cubic antiperovskite Ca3GeO in Pm-3m, +0.75% uniaxial strain along [001] by HSE06 (remark: without LO-TO splitting) => top optical phonon 338 cm-1
B3P2N in P3m1, trigonal by HISS => elastic constant C13 63.67 GPa, elastic constant C33 585.6 GPa, elastic constant C44 179.0 GPa, Poisson's ratio (Hill average) 0.195, Vickers hardness (empirical estimate) 25.12 GPa, longitudinal speed of sound in a polycrystal 11.81 km/s
NbBiO4 in I41/a, tetragonal by HSE06 => energy of formation -2.11 eV/atom
Sn4GeSi3 in Pmm2, orthorhombic by PET-OMat-S (machine-learned potential) (remark: without LO-TO splitting) => top optical phonon 377 cm-1
ZnCd2Se3 in P3m1, trigonal by PET-MAD-S 1.6 (machine-learned potential) => volume 26.7 Å³/atom
10H-ZnS, -0.8% (0001) biaxial strain by HSE06 => theoretical smallest direct gap 3.430 eV; vs lab value: unstrained ZnS (sphalerite, F-43m): band gap 3.6 eV
RhCsS2 in Immm, orthorhombic by PET-OMat-S (machine-learned potential) => volume 30.0 Å³/atom
Al2PAs in P3m1, trigonal, [0001] axis strained uniaxially by +1.5% by HSE06 => theoretical band gap 2.36 eV
In2Cu4TiMg in P4/mmm, tetragonal by SCAN => volume 15.0 Å³/atom
BiAlPAs in P-4m2 by PET-MAD-S 1.6 (machine-learned potential) => energy of formation -0.06 eV/atom
RbTaF3 in Pm-3m by PBEsol (remark: doubtful: a missing or small moment may come from starting with too little spin, or none) => density of states within about 0.4 eV of the Fermi level 0.918 states/eV per atom
Al2Y in P6/mmm, hexagonal by vdW-DF3-opt2 => energy of formation -0.54 eV/atom; vs lab value: Al2Y (Fd-3m): formation enthalpy -160 kJ/mol (give or take 0.026, at 298 K, by high-temperature Calvet calorimetry)
GaAlB2N4 in Amm2 by DD-r2SCANH => theoretical smallest direct gap 5.148 eV
WRu3 in Pmmn by MACE-MPA-0 (machine-learned potential) => energy of formation -0.05 eV/atom
Zn4CdO2Te3 in R3m, rhombohedral by PBEsol => lowest optical phonon at the zone centre (negative if imaginary) -118.2 cm⁻¹
Rb2SF4Br2 in I4/mmm, tetragonal by vdW-DF3-opt2 => elastic constant C33 27.58 GPa, elastic constant C44 1.48 GPa, Poisson's ratio (Hill average) 0.400, longitudinal speed of sound in a polycrystal 2.644 km/s, transverse speed of sound in a polycrystal 1.079 km/s, elastic Debye temperature 125.7 K
VCaB4 in P6/mmm, hexagonal by r2SCAN => phonon-limited resistivity at 300 K 22.7 μΩ cm
IrCo2 in P-6m2, hexagonal, at the lattice parameters of Ru2Ir by PBEsol => net moment 1.34 μB/atom
InYSiGeO7 in P1, triclinic by r2SCAN => mean electron mass 0.41 m_e
VTiC2 in R3m, rhombohedral by PBEsol => elastic constant C13 169.1 GPa, elastic constant C33 601.7 GPa, elastic constant C44 131.7 GPa, Poisson's ratio (Hill average) 0.264, longitudinal speed of sound in a polycrystal 9.621 km/s, transverse speed of sound in a polycrystal 5.451 km/s
Ag2SrSiS4 in I222, orthorhombic, at the lattice parameters of BaAg2SiS4 by r2SCAN => mean distance to the nearest neighbour 2.372 Å, mean distance from the Sr site to its 8 nearest neighbours 3.290 Å
BaMgAs2 in P-6m2 by PBEsol => energy of formation -0.70 eV/atom
Co3Cr in Pm-3m, cubic by OFR2 (remark: doubtful: the cell isn't fully relaxed) => energy of formation 0.08 eV/atom
In2Al2N3As in Cm, on the lattice of In2Al2N3P by PET-MAD-S 1.6 (machine-learned potential) => lowest optical phonon at the zone centre (negative if imaginary) 85.02 cm⁻¹
CaRuNiSi2 in I-4m2 by LDA => energy of formation -0.75 eV/atom
SnCoMn2 in F-43m, cubic, -2% (111) biaxial strain by PBEsol (remark: doubtful: a reported test of magnetic order or of stability may not show what is said of it) => net moment 0.75 μB/atom; vs lab value: unstrained SnCoMn2 (F-43m): saturation moment per atom 0.745 μB (polycrystal, 5 K, SQUID)
OsNbP in F-43m, cubic by PBEsol+DMFT => largest lasting moment of a d shell in the paramagnet 0.027 μB, largest instantaneous moment of a d shell 1.641 μB
LaSb2O4Br in P4/mmm, tetragonal by r2SCAN => energy of formation -2.08 eV/atom
Hg3MgSeTe3 in Cm, monoclinic by HSE06 => theoretical band gap 0.36 eV
La2Na2SSe3 in P3m1, trigonal by HSE06 => theoretical smallest direct gap 3.173 eV, hole mass (harmonic mean over directions) 0.762 m_e
Ga2BAs3 in Imm2 by PET-MAD-S 1.6 (machine-learned potential) => lowest optical phonon at the zone centre (negative if imaginary) 91.38 cm⁻¹, mean lattice thermal conductivity at 300 K 38.82 W/(m K), mean lattice thermal conductivity at 300 K with a single isotope of each element 39.98 W/(m K)
PdNiV4 in Cmmm, orthorhombic, -1.5% (001) biaxial strain by r2SCAN (remark: without LO-TO splitting) => top optical phonon 321 cm-1